DFT results

r2SCAN meta-GGA predicts that Cu2Sb (P4/nmm) has a volume of 16 Å³ per atom. Measurements on Cu2Sb (P4/nmm) find a volume of 16.28 Å³/atom (diffraction).
r2SCAN meta-GGA predicts that orthorhombic RuTe₂ has a volume of 23 Å³ per atom. Experimentally, it has a volume of 22.66 Å³/atom (diffraction).
HSE06 hybrid DFT gives monoclinic LiLaO(OH)₂ (No. 4) a volume of 11 Å³ per atom.
r2SCAN meta-GGA gives orthorhombic Pd₂Al (No. 62) a volume of 14 Å³ per atom.